- ScAg2SbS4 (space group P2/m, #10): PET-MAD-S 1.6+D3(BJ) (machine-learned potential) volume 20 Å³/atom
- calcium thiogallate (space group I422, #97): DFT-r2SCAN volume 22 Å³/atom; vs experimental value: CaGa2S4 (P21/c): volume = 22.55 Å³/atom (270 K, diffraction)